Calculated properties

r²SCAN+D3(BJ) predicts that Al6Se5S [P3m1] has a mean atomic volume of 24.3 Å3/atom.
r2SCAN predicts that 2H-LiTaS2 [P6_3/mmc] has a mean atomic volume of 15.8 Å3/atom.
MS-PBEl predicts that InSn [P-6m2] has a mean atomic volume of 26.6 Å3/atom.
rev-vdW-DF2 gives Sn2ZrS3Te3 [P3m1] (+0.8% axial strain in the [11-20] direction) a mean atomic volume of 27.1 Å3/atom.
PET-OMat-S (machine-learned potential) predicts that Mn5Fe [Cmmm] has a mean atomic volume of 11.3 Å3/atom.
PBEsol gives BeAsP [Pna2_1] a mean atomic volume of 17.7 Å3/atom.
r2SCAN predicts that Nb6Co7 mu phase (at 5 GPa) has a mean atomic volume of 13.2 Å3/atom.
MACE-MPA-0 (machine-learned potential) gives ordered NaBr0.5I0.5 [Imma] a mean atomic volume of 31.3 Å3/atom.
PET-OMat-S (machine-learned potential) gives Au2CoGeS4 [Pmn2_1] (remark: not the ground state; doubtful: it relaxed to a cell whose proportions differ from the given one's by over 8%) a mean atomic volume of 22.8 Å3/atom.
rVV10 gives S2As2O9 [P2_1/c] (at 1 GPa) a mean atomic volume of 13.3 Å3/atom. When S2As2O9 (P21/c) at ambient pressure is measured, the volume is 14.13 Å³/atom (diffraction).
r2SCAN gives Ti2TaVN2 [P4mm] ((100)-plane biaxial strain: -1%) a mean atomic volume of 11.8 Å3/atom.
HISS predicts that Ca2SnPbAsP [P4mm] has a mean atomic volume of 27.2 Å3/atom.